Calculated properties

DFT (PBE) run on 3C-SiC (space group #216), +3% biaxial strain in the (111) plane finished: lattice constant a = 4.458 Å, density = 3.009 g/cm³, mean distance to the nearest neighbour = 1.899 Å, shortest distance from C to its first shell of neighbours = 1.899 Å, longest distance from C to its first shell of neighbours = 1.941 Å, strain normal to the (111) plane = -0.555 %; vs expt.: unstrained SiC (beta, F-43m): density 3.15 g/cm³ (single crystal, whisker, from specific gravity); unstrained SiC (β, F-43m): a = 4.358 Å
DFT (PBE) run on ilmenite-type MnNiO3 finished: lattice constant a = 4.909 Å, lattice constant c = 13.59 Å, density = 5.681 g/cm³, mean distance to the nearest neighbour = 1.901 Å; vs expt.: a = 4.905 Å (ilmenite, 298 K)
r2SCAN meta-GGA run on HfZr3O8 (space group C2/m) finished: volume = 11 Å³ per atom
PBE+D3(BJ) run on MoReS2Te2 (space group P-6m2), at 6 GPa finished: volume = 19 Å³ per atom
r2SCAN meta-GGA run on NaSrV2F11 (space group I4/m) finished: largest spin moment on one atom = 1.020 μB
DFT (PBE) run on 15R-ZnS (space group R3m), started as R3m (form 2) finished: density = 4.007 g/cm³, mean distance to the nearest neighbour = 2.357 Å, lattice constant a = 3.849 Å, lattice constant c = 47.22 Å, shortest distance from Zn to another atom = 2.357 Å; vs expt.: a = 3.82, c = 46.8 Å (15R, hexagonal axes); ZnS (phase not stated): density 4.09 g/cm³ (Irtran 2)
LDA (VWN) run on CoPt2Si6 (space group I4/mmm) finished: density of states within about 0.2 eV of the Fermi level = 0.168 states/eV per atom
PBE+D3(BJ) run on Ga4Se3S (space group P3m1), -3.6% biaxial strain in the (0001) plane, other dimensions held finished: energy relative to the unstrained cell = 26.63 meV/atom, mean in-plane stress, positive in tension = -5.222 GPa
PET-OMAD-S (machine-learned potential) run on Cu3Zn2Al5 (space group #8), +2.4% uniaxial strain along [001], other dimensions held finished: energy relative to the unstrained cell = 3.198 meV/atom, uniaxial stress, positive in tension = 2.805 GPa
MACE-MPA-0 (machine-learned potential) run on InSe (space group #225), on the lattice of InTe finished: shear modulus (Hill average) = 5.94 GPa, Young's modulus (Hill average) = 16.51 GPa, elastic constant C11 = 26.66 GPa, elastic constant C12 = 24.15 GPa, elastic constant C44 = 14.34 GPa
DFT (PBEsol) run on Hg2P3Cl (space group #15) finished: lattice constant a = 7.858 Å, lattice constant b = 8.821 Å, lattice constant c = 7.583 Å, density = 6.770 g/cm³, mean distance to the nearest neighbour = 2.412 Å, β of the conventional cell = 98.72 °; vs expt.: a = 7.834, b = 8.844 Å (crystal structure refinement, on the paper's own axes)
SevenNet-0 (machine-learned potential) run on monoclinic HfO2 (space group #14) finished: formation energy = -3.6 eV per atom; vs expt.: formation enthalpy -3.955 eV/atom (298 K, Barin thermochemical tables)
DFT (PBE) run on TeMo3O12 (space group #6) (remark: doubtful) finished: density of states within about 0.4 eV of the Fermi level = 0.097 states/eV per atom
r2SCAN meta-GGA run on Y2GaN3 (space group #139) finished: volume = 13 Å³ per atom
PBE0@PBE run on wurtzite InP (space group P63mc), +1.2% uniaxial strain along [0001] finished: calculated band gap = 1.9 eV; vs expt.: InP (P63mc): band gap 1.42 eV (nanostructure, 300 K, photoluminescence)
PET-OMat-S (machine-learned potential) run on Li4NCl (space group #166) finished: volume = 13 Å³ per atom